Measurements on GaF3 (R-3c) find a formation enthalpy of -1160 kJ/mol (298 K, thermochemical tables). HSE06+D3 predicts that GaF3 (space group R-3c) has a formation energy per atom of -2.79 eV per atom. DFT-PBEsol gives Hf₃Ta₃SiAs₂ (space group P6̄2m) a formation energy per atom of -0.67 eV per atom. r2SCAN+D4 predicts that Nb2TeSeCl2 (space group P3m1) has a formation energy per atom of -1.16 eV per atom. r2SCAN+rVV10 gives Mn₂TiS₆ (space group P3̄m1) a formation energy per atom of -1.04 eV per atom. DFT (r2SCAN) predicts that ThTeO₅ (space group C2/c) has a formation energy per atom of -2.37 eV per atom. DFT-PBEsol gives KPd₃In₂ (space group P6/mmm) a formation energy per atom of -0.39 eV per atom. r2SCAN+rVV10 gives Na6YBi3 (space group Immm) a formation energy per atom of -0.53 eV per atom. DFT (r2SCAN) predicts that CoMnO4 (space group Cmmm) has a formation energy per atom of -1.53 eV per atom. In experiments on SbOCl (P21/c), the formation enthalpy is -374 kJ/mol (single crystal, 298 K). HSE06+D3 predicts that antimonyl chloride (space group C2/m) has a formation energy per atom of -1.20 eV per atom. r2SCAN+rVV10 predicts that Ba₂TaO₃N (space group I4mm) has a formation energy per atom of -2.74 eV per atom. r2SCAN+U+rVV10 gives mercurous molybdate (space group P2/c) a formation energy per atom of -1.23 eV per atom. DFT (r2SCAN) gives LiPbSb (space group F4̄3m) a formation energy per atom of -0.29 eV per atom. DFT (r2SCAN) predicts that TlPb₂Ta₃O₁₀ (space group Cmcm) has a formation energy per atom of -2.46 eV per atom. r2SCAN+D3 predicts that bismuth tantalate (space group Cmc2₁) has a formation energy per atom of -2.43 eV per atom. DFT (r2SCAN) gives RhPdAl₂ (space group P4/mmm) a formation energy per atom of -1.01 eV per atom. r2SCAN+rVV10 gives K₂Cu₂SnTe₄ (space group Fmm2) a formation energy per atom of -0.56 eV per atom. r2SCAN+rVV10 gives AgPbSeF (space group P4/nmm) a formation energy per atom of -1.19 eV per atom. hybrid DFT (HSE06) gives cadmium metagermanate (space group P3̄1c) a formation energy per atom of -1.47 eV per atom. r2SCAN+rVV10 gives TlCa2AsTe4 (space group Cm) a formation energy per atom of -1.00 eV per atom. r2SCAN+rVV10 gives InPb₂Sn₂ (space group I4/mmm) a formation energy per atom of 0.09 eV per atom. As measured, PbF4 (I4/mmm) has a formation enthalpy of -225.1 kcal/mol (single crystal, 298 K). r2SCAN+rVV10 predicts that lead tetrafluoride (space group I4/mmm) has a formation energy per atom of -2.07 eV per atom. r2SCAN+rVV10 gives LiPtSb (space group F4̄3m) a formation energy per atom of -0.62 eV per atom. DFT (r2SCAN) predicts that lithium zinc phosphide (space group F4̄3m) has a formation energy per atom of -0.66 eV per atom. DFT (r2SCAN) predicts that Ca₂Pt₂Al (space group Immm) has a formation energy per atom of -1.07 eV per atom.